Computed values

formula & symmetry & system & functional & remark & result & expt. \\
\hline
LiZnP & F$\bar{4}$3m & ε$_{biax}$ = -3% in the (111) plane & DFT-LDA & - & calculated minimum vertical band gap 1.515 eV & - \\
Sr$_{2}$HfS$_{4}$ & I4/mmm & - & DFT (PBEsol) & doubtful & mean clamped-ion dielectric constant 7.447; isotropically averaged refractive index n(λ → ∞) 2.729 & - \\
monoclinic Ca6STeSe4 & C2/m, No. 12 & - & AM05 & - & reciprocal of the direction-averaged inverse hole effective mass 0.402 m0 & - \\
Ca$_{2}$Ta$_{2}$O$_{7}$ & Fd$\bar{3}$m & - & DFT (PBEsol) & without LO-TO splitting & top zone-centre optical mode 899 cm⁻¹ & - \\
BC8 Si & - & +1.2% axial strain in the [111] direction & DFT (PBEsol) & metallic, and in good metals electrons carry most of the heat; the lattice part leaves out scattering by electrons, so may be too high & lowest zone-center optical phonon frequency (negative if imaginary) 150.1 cm⁻¹; average lattice thermal conductivity at 300 K 13.93 W m-1 K-1; κ$_{L}$ perpendicular to c at 300 K 13.80 W m-1 K-1; c-axis lattice thermal conductivity at 300 K 14.18 W m-1 K-1; isotopically pure lattice thermal conductivity κ$_{pure}$ at 300 K, averaged over x, y and z 14.16 W m-1 K-1 & unstrained Si (Ia-3): thermal conductivity = 20 W/(m K) (polycrystal, 300 K, measured total) \\
HgSnSe & Cmme & - & r2SCAN meta-GGA & - & N(E) within ~0.2 eV of E$_{F}$ 0.118 states/eV per atom & - \\
Sc4SeTe5 & R-3m & - & DFT-LDA & - & N(E) within ~0.2 eV of E$_{F}$ 0.106 states/eV per atom & - \\
Lu$_{2}$CrO$_{6}$ & I$\bar{4}$2m & - & r2SCAN meta-GGA & without LO-TO splitting & top zone-centre optical mode 981 cm⁻¹ & - \\